Simulation summary

[PBE] In3AlP4 in P-43m, cubic: calculated E_gap = 1.1 eV; vs measured: In3AlP4 (alloy, P63mc): band gap 2.05 eV (nanostructure, 300 K, cathodoluminescence)
[SCAN] Al2Ga3As3Sb2 in I-4m2, tetragonal: calculated E_gap = 0.4 eV
[r2SCAN] In3AsSb2 in I-4m2, (100) surface, 6.8 Å film: calculated E_gap = 0.4 eV
[PBE0@PBE] Ge2N2O in Cmc21, (010) surface, 11.6 Å film: calculated E_gap = 4.0 eV
[PBE] Al4GeO8 in C2/m, monoclinic, (001) slab, 7.6 Å thick film: calculated E_gap = 1.7 eV
[PBE+D3(BJ)] SnZrS4 in P2/m, monoclinic, nanosheet, 4-layer-thick film (remark: doubtful: the gap is so narrow that the bands may be crossed or inverted): calculated E_gap = 0.1 eV
[PBE0@PBE] β-AlGaO3 in C2/m, monoclinic: calculated E_gap = 5.5 eV; vs measured: AlGaO3 (alloy, R-3c): band gap 6.45 eV (film, XPS energy-loss onset)
[revPBE] cubic Na2S: calculated E_gap = 2.5 eV
[PBE] GeAs, nanosheet: calculated E_gap = 1.4 eV
[optB88-vdW] Ir3V in I4/mmm, tetragonal, (100) slab, 7.6 Å thick film: calculated E_gap = 0.0 eV
[PBE0@PBE] NaKTe in Pnma, orthorhombic: calculated E_gap = 3.3 eV
[HSE06@PBE] WSSe in R3m, sheet, 3 layers: calculated E_gap = 1.0 eV; vs measured: WSSe (R3m): optical gap 1.77 eV (film, 1 layer, 295 K, micro-photoluminescence peak)
[HSEsol] AlIn4As2Sb3 in R3m, rhombohedral, (11-20) slab, 6.8 Å thick film: calculated E_gap = 0.8 eV
[PBEsol] Cr3Te2Se in P-6m2, (11-20) surface, 3.8 Å film: calculated E_gap = 0.0 eV
[HSE06] SnGeSTe in R3m, rhombohedral (remark: doubtful: the step to a band edge, which was taken from another method's bands, may not hold here): calculated E_gap = 0.2 eV
[optB88-vdW] NiPtGe2 in Pmn21, orthorhombic, (100) slab, 3.7 Å thick film: calculated E_gap = 0.0 eV